[PBE] Nb4C3 (R3m, No. 160): formation energy = -0.55 eV per atom
[PBEsol] MgCd2Se3 (Imm2, No. 44): lattice constant a = 4.281 Å, lattice constant b = 12.80 Å, lattice constant c = 6.021 Å, density = 4.892 g/cm³, mean distance to the nearest neighbour = 2.591 Å
[r2SCAN] InCuAl2O4 (P-6m2, No. 187): shear modulus (Hill average) = 93.74 GPa, Young's modulus (Hill average) = 238.9 GPa, elastic constant C11 = 329.4 GPa, elastic constant C12 = 87.88 GPa, elastic constant C13 = 63.58 GPa, elastic constant C33 = 520.2 GPa
[PBE] 4H-ZnS (P63mc) (remark: without LO-TO splitting): highest zone-center phonon = 322 cm⁻¹; vs experiment: ZnS (F-43m): highest zone-centre phonon = 277 cm⁻¹ (Raman scattering at room temperature)
[PBEsol] Zn2SiO4 (I-42d): volume = 11.4 Å³ per atom; vs experiment: Zn2SiO4 (R-3): volume = 12.46 Å³/atom (diffraction)
[PBE] L10 TiRh, (110) plane strained biaxially by -1%: lattice constant a = 2.964 Å, lattice constant c = 3.381 Å, density = 8.431 g/cm³, mean distance to the nearest neighbour = 2.674 Å, shortest distance from Ti to its first shell of neighbours = 2.674 Å, longest distance from Ti to its first shell of neighbours = 2.964 Å; vs experiment: unstrained TiRh (CuAu type, P4/mmm): a = 4.173 Å; unstrained TiRh (phase not stated): density = 8.31 g/cm³
[rev-vdW-DF2] BiCoO2S (Pmm2, No. 25): computed band gap = 0.00 eV
[LDA] α-NiS (P63/mmc, No. 194), under uniaxial strain of +2% in the [1-100] direction, other dimensions fixed: density of states within about 0.2 eV of the Fermi level = 0.622 states/eV per atom, mean Fermi velocity = 3.517 10⁵ m/s, energy relative to the unstrained cell = 3.557 meV/atom, uniaxial stress, positive in tension = 4.260 GPa
[PBE] HfNbO4 (P-4m2, No. 115): lattice constant a = 3.578 Å, lattice constant c = 5.147 Å, density = 8.451 g/cm³, mean distance to the nearest neighbour = 2.051 Å, shortest distance from O to its first shell of neighbours = 2.042 Å, longest distance from O to its first shell of neighbours = 2.061 Å
[PBE] K2TiMoO6 (P4/mmm, No. 123): volume = 12.4 Å³ per atom
[PBE] MgZn4O5 (R3m, No. 160), (0001) in-plane biaxial strain of +3%, no out-of-plane cell relaxation: electron effective mass = 0.16 electron masses
[PBE] Sc7InN8 (R-3m, No. 166), shear strain of +3.38% between the [0001] and [1-100] directions: mean distance to the nearest neighbour = 2.230 Å, shortest distance from In to its first shell of neighbours = 2.253 Å, longest distance from In to its first shell of neighbours = 2.363 Å